First-principles data

1. Ag₂I₃ [R3̄c]: DFT-PBEsol D(E) averaged from about 0.2 eV below to about 0.2 eV above EF 1.011 states/eV per atom
2. titanium monosilicide [Cmmm]: DFT-PBEsol D(E) averaged from about 0.2 eV below to about 0.2 eV above EF 0.565 states/eV per atom
3. iron(II) oxide [P4₂/mmc], keeping the CuO lattice: DFT-PBE D(E) averaged from about 0.2 eV below to about 0.2 eV above EF 1.267 states/eV per atom, average vF 1.601 10⁵ m/s, spin polarization around the Fermi energy -51.67 %, highest spin moment of any atom 2.603 Bohr magnetons; vs experiment: FeO (Fm-3m): ordered moment 4.03 μB (for Fe, for the composition Fe₀.₉₉O, at 8 K, by neutron diffraction, on a powder)
4. Cr₃Co₃Ir₂ [P6̄m2]: DFT-PBEsol D(E) averaged from about 0.2 eV below to about 0.2 eV above EF 1.019 states/eV per atom
5. AgCd [Fd3̄m]: DFT-r2SCAN D(E) averaged from about 0.2 eV below to about 0.2 eV above EF 0.246 states/eV per atom, average vF 15.27 10⁵ m/s
6. Sr₂ZrRuO₆ [I4/m]: DFT-PBE D(E) averaged from about 0.2 eV below to about 0.2 eV above EF 0.272 states/eV per atom, spin polarization around the Fermi energy -98.97 %, highest spin moment of any atom 1.090 Bohr magnetons
7. HfZrCrN₃ [Imm2], P = 6 GPa: DFT-PBEsol (remark: doubtful) D(E) averaged from about 0.2 eV below to about 0.2 eV above EF 0.412 states/eV per atom
8. TaWSSe3 [P3m1], -4.5% uniaxial strain along [11-20]: PBE+D3(BJ) D(E) averaged from about 0.2 eV below to about 0.2 eV above EF 0.493 states/eV per atom, strain-induced change in total energy 24.14 meV atom⁻¹, σ_uniaxial (tensile > 0) -8.198 GPa
9. Cd3Ag3AsP2 [P-6]: DFT-PBEsol D(E) averaged from about 0.2 eV below to about 0.2 eV above EF 0.323 states/eV per atom
10. Ag3Cu3Sn2 [Amm2], +2% biaxial strain in the (010) plane: DFT-PBE D(E) averaged from about 0.2 eV below to about 0.2 eV above EF 0.292 states/eV per atom, mean in-plane stress (negative in compression) 1.910 GPa
11. Ni3Sn2Sb2 [C2/m]: optB88-vdW D(E) averaged from about 0.2 eV below to about 0.2 eV above EF 0.427 states/eV per atom
12. Ga₂NP [P3m1], biaxially strained by -4.5% in the (0001) plane, cell otherwise fixed: PBE+D4 D(E) averaged from about 0.2 eV below to about 0.2 eV above EF 0.089 states/eV per atom, strain-induced change in total energy 56.48 meV atom⁻¹, mean in-plane stress (negative in compression) -14.20 GPa
13. LaAu₂Si₂ [I4/mmm]: BLYP D(E) averaged from about 0.2 eV below to about 0.2 eV above EF 0.276 states/eV per atom
14. ZrSnSe₂Te₂ [P2/m]: PBE+D3(BJ) D(E) averaged from about 0.2 eV below to about 0.2 eV above EF 0.373 states/eV per atom
15. HfPtSi₂ [Pmn2₁]: rev-vdW-DF2 D(E) averaged from about 0.2 eV below to about 0.2 eV above EF 0.299 states/eV per atom
16. Au2AsCl [R3m]: DFT-PBEsol D(E) averaged from about 0.2 eV below to about 0.2 eV above EF 0.312 states/eV per atom, average vF 5.257 10⁵ m/s
17. Mn2CoNi [P4/mmm]: DFT-PBEsol D(E) averaged from about 0.2 eV below to about 0.2 eV above EF 0.883 states/eV per atom, average vF 2.487 10⁵ m/s, spin polarization around the Fermi energy 43.95 %, highest spin moment of any atom 3.181 Bohr magnetons
18. PtNi₃Al₄ [P4/mmm], shear strain of +3.6% between the [001] and [110] directions: DFT-r2SCAN D(E) averaged from about 0.2 eV below to about 0.2 eV above EF 0.394 states/eV per atom, strain-induced change in total energy 5.535 meV atom⁻¹, shear stress τ 4.152 GPa
19. cubic Laves phase ZrV₂, under biaxial strain of +1.2% in the (001) plane: DFT (LDA) D(E) averaged from about 0.2 eV below to about 0.2 eV above EF 1.723 states/eV per atom, strain-induced change in total energy 1.771 meV atom⁻¹, mean in-plane stress (negative in compression) 1.437 GPa
20. Sn2Zn2Se3Te [Pmmm]: DFT (LDA) D(E) averaged from about 0.2 eV below to about 0.2 eV above EF 0.241 states/eV per atom
21. platinum digermanide [Pnnm], shear strain of +3% between the [010] and [100] directions: DFT-PBE D(E) averaged from about 0.2 eV below to about 0.2 eV above EF 0.368 states/eV per atom, strain-induced change in total energy 3.953 meV atom⁻¹, shear stress τ 2.265 GPa
22. PbFe2HfO6 [P4/mmm], at 6 GPa: SCAN D(E) averaged from about 0.2 eV below to about 0.2 eV above EF 0.431 states/eV per atom, spin polarization around the Fermi energy -49.83 %
23. IrPt₂NiSi₂ [R3̄m], P = 4 GPa: DFT (LDA) D(E) averaged from about 0.2 eV below to about 0.2 eV above EF 0.626 states/eV per atom
24. Au₃CuSn₄ [P2/m], under biaxial strain of -2.4% in the (010) plane: LAK D(E) averaged from about 0.2 eV below to about 0.2 eV above EF 0.305 states/eV per atom